Computed values

Task: estimate the DFT-HSE06 result for AlYAg<sub>2</sub> (Fm-3m).
Answer: volume 19.8 Å³ per atom

Task: estimate the PET-OMat-S (machine-learned potential) result for Sr<sub>2</sub>Ag<sub>2</sub>MgO<sub>2</sub>Se<sub>2</sub> (I4/mmm).
Answer: volume 18.9 Å³ per atom

Q: What does DFT-r2SCAN give for LiCrTe<sub>2</sub> (P-3m1) (parallel (FM) spin order)?
A: The volume is 23.5 Å³ per atom.

Task: estimate the DFT-r2SCAN result for Bi<sub>2</sub>O<sub>2</sub>Se (I4/mmm) (uniaxially strained by +0.75% along [100]).
Answer: volume 18.7 Å³ per atom
In the lab, unstrained Bi2O2Se (I4/mmm) shows a volume of 18.49 Å³/atom (diffraction).

Q: What does DFT-r2SCAN give for ordered Ge<sub>1.25</sub>Si<sub>1.75</sub>C (Pm) (at 5 gigapascals)?
A: The volume is 15.0 Å³ per atom.

Q: What does OFR2 give for MoIr3 (P63/mmc)?
A: The volume is 14.3 Å³ per atom.
Experimentally, it has a volume of 14.29 Å³/atom (diffraction).

Q: What does r2SCAN+rVV10 give for A15 Nb<sub>3</sub>Te?
A: The volume is 18.4 Å³ per atom.

Task: estimate the DFT-PBEsol result for Ta3W2Mo (Cmmm) (+1% biaxial strain in the (100) plane).
Answer: volume 16.6 Å³ per atom

Q: What does DFT-HSE06 give for ordered ZnS<sub>0.25</sub>Se<sub>0.75</sub> (Pm)?
A: The volume is 22.3 Å³ per atom.

Task: estimate the PET-MAD-S 1.6 (machine-learned potential) result for ordered K0.5Rb2.5CuBr2 (C2/m, No. 12).
Answer: volume 41.2 Å³ per atom

Task: estimate the DFT-PBEsol result for RbKCu<sub>4</sub>Cl<sub>4</sub>I<sub>2</sub> (Pm) (+3% (100) biaxial strain).
Answer: volume 26.1 Å³ per atom

Q: What does DFT-r2SCAN give for Zr<sub>4</sub>RuAlC<sub>2</sub> (P-6m2)?
A: The volume is 16.5 Å³ per atom.